Computed values

According to HSE06@PBE, CaCdAsI (Pmm2, No. 25) has a calculated smallest direct gap of 2.050 eV. At the rSCAN level, NbWMo (P3m1, No. 156) (at p = 2 GPa) shows a density of states within about 0.2 eV of the Fermi level of 0.467 states/eV per atom and a mean Fermi velocity of 8.099 10⁵ m/s. At the HSEsol level, BaSnRu₂O₆ (Imm2, No. 44) shows a largest spin moment on one atom of 1.030 μB. At the optB88-vdW level, In₂GaAl₂Sb₅ (Cm, No. 8) (remark: doubtful: the gap is so narrow that the bands may be inverted) shows a mean electron mass of 0.02 electron masses. At the r²SCAN level, WCoGe (P6̄2m, No. 189) (FM spin arrangement) shows a net moment of 0.5 μB per atom. According to PBE, ordered Al₀.₅In₁.₅O₃ (R3, No. 146) (-1% biaxial strain parallel to (101̄0)) (remark: doubtful) has a hole mass (harmonic mean over directions) of 2.376 m_e. According to PW91, Co₃Ag (Pmmm, No. 47) (at the lattice parameters of Co₃Pd) has a net moment of 1.2 μB per atom. In the lab, TiO2 (anatase, I41/amd) shows a band gap of 3.2 eV. At the PBE0 level, TiO₂ (titanium dioxide) (P3₂21, No. 154) shows a calculated band gap of 5.8 eV. At the revPBE+D3(BJ) level, ordered Ge₀.₅Si₀.₅O₂ (P2₁, No. 4) shows a mean electron mass of 0.65 electron masses. According to PBEsol+D3, Al₃P₂As (Imm2, No. 44) has a bulk modulus of 82 GPa. According to LDA, L12 PdCu₃ (Pm3̄m, No. 221) has a density of states within about 0.2 eV of the Fermi level of 0.369 states/eV per atom. At the r²SCAN level, TaMo3Te8 (P-6m2) (remark: doubtful: it includes the strain energy of another functional's geometry) shows an energy of formation of -0.3 eV per atom. At the HSE06@PBE level, Bi₂Sb₂SeTe₅ (Cm, No. 8) shows a calculated smallest direct gap of 0.271 eV. According to r²SCAN+SOC, AgInTcCl₆ (R3, No. 146) has a density of states within about 0.2 eV of the Fermi level of 0.811 states/eV per atom. At the LDA level, Pb₃MgS₄ (R3̄m, No. 166) shows an energy of formation of -0.9 eV per atom. At the LDA level, CoAl2 (Cmmm) (at 15 GPa) shows a density of states within about 0.2 eV of the Fermi level of 0.381 states/eV per atom. At the PBE level, a two-dimensional structure of MoReSe₄ shows a work function of 4.3 eV. At the CHGNet 0.3.0 (machine-learned potential) level, Ba₂SnPbO₆ (Fm3̄m, No. 225) (+0.8% biaxial strain parallel to (110)) shows an energy relative to the unstrained cell of 1.064 meV/atom and a mean in-plane stress, positive in tension of 1.344 GPa. According to PBE+D3, cubic Rb3Bi (Fm-3m) has a volume of 46 Å³ per atom. At the PET-OMat-S (machine-learned potential) level, PbGeSi (Imma, No. 74) shows a bulk modulus of 46 GPa. At the PBE+D3(BJ) level, Rb₂Mg₂SbBi (P4mm, No. 99) shows an energy of formation of -0.6 eV per atom. According to PBE, In₂AlGaO₆ (R3, No. 146) has a calculated band gap of 2.0 eV. According to PBE, PtRu₂NiSi₄ (Pm, No. 6) (remark: doubtful: it includes the strain energy of another functional's geometry) has an energy of formation of -0.6 eV per atom. According to PBE, C54 titanium disilicide (under biaxial strain of +2.25% in the (001) plane, other dimensions fixed) (remark: doubtful) has an energy relative to the unstrained cell of 13.38 meV/atom.